Computed values

DFT (PBEsol) predicts that δ′-NbN (-2.4% biaxial strain in the (0001) plane) has a density of states within about 0.2 eV of the Fermi level of 0.178 states/eV per atom, a mean Fermi velocity of 4.545 10⁵ m/s, a Drude plasma energy (mean over directions) of 3.225 eV, a Drude plasma energy (in the basal plane) of 3.037 eV, a Drude plasma energy (along c) of 3.572 eV and a resistivity times mean free path, ρλ (mean over directions) of 23.40 10⁻¹⁶ Ω m². Measurements on NbN (Fm-3m) find a plasma energy of 10.6 eV (film, ellipsometry) and a plasma energy of 8.89 eV (film, Drude-Lorentz fit to a published dielectric function).
DFT (PBEsol) gives N3 Si2 Zr1 in P-3m1 a density of states within about 0.2 eV of the Fermi level of 0.253 states/eV per atom, a shear modulus (Hill average) of 165.4 GPa, a Young's modulus (Hill average) of 406.1 GPa, an elastic constant C11 of 519.4 GPa, an elastic constant C12 of 202.3 GPa and an elastic constant C13 of 89.09 GPa.
DFT (r2SCAN) gives Ca1 Cl3 Ni1 in Pm-3m a density of states within about 0.2 eV of the Fermi level of 0.301 states/eV per atom.
DFT (r2SCAN) gives D022 TiAl3 in I4/mmm (at 1.5 GPa) a density of states within about 0.2 eV of the Fermi level of 0.400 states/eV per atom and a mean Fermi velocity of 5.019 10⁵ m/s.
DFT-LDA gives Ca1 Ni2 P2 in I4/mmm a density of states within about 0.2 eV of the Fermi level of 0.406 states/eV per atom.
AM05 predicts that Ba1 Cd1 in Pm-3m has a density of states within about 0.2 eV of the Fermi level of 0.636 states/eV per atom and a mean Fermi velocity of 6.911 10⁵ m/s.
DFT (PBE) gives Ni2 Si2 Y1 in I4/mmm a density of states within about 0.2 eV of the Fermi level of 0.632 states/eV per atom.
PBE+SOC gives Ag1 Au1 In1 in F-43m a density of states within about 0.2 eV of the Fermi level of 0.386 states/eV per atom and a mean Fermi velocity of 11.07 10⁵ m/s.
DFT-LDA predicts that AuCu3-type ScIn3 in Pm-3m has a density of states within about 0.2 eV of the Fermi level of 0.490 states/eV per atom and a mean Fermi velocity of 6.023 10⁵ m/s.
DFT (r2SCAN) predicts that rock-salt TiN has a density of states within about 0.2 eV of the Fermi level of 0.411 states/eV per atom and a mean Fermi velocity of 7.257 10⁵ m/s.
DFT (PBEsol) predicts that Al1 Ge1 La1 in I4_1md (+3.6% biaxial strain in the (001) plane) has a density of states within about 0.2 eV of the Fermi level of 0.280 states/eV per atom, a Drude plasma energy (mean over directions) of 1.901 eV, a resistivity times mean free path, ρλ (mean over directions) of 64.15 10⁻¹⁶ Ω m², a resistivity times mean free path, ρλ (in the basal plane) of 54.86 10⁻¹⁶ Ω m², a resistivity times mean free path, ρλ (along c) of 96.96 10⁻¹⁶ Ω m² and an energy relative to the unstrained cell of 22.47 meV/atom.
DFT-LDA gives C2 Ti1 V1 in P4/mmm (on the lattice of TiNbC2) a density of states within about 0.2 eV of the Fermi level of 0.492 states/eV per atom and a mean Fermi velocity of 3.881 10⁵ m/s.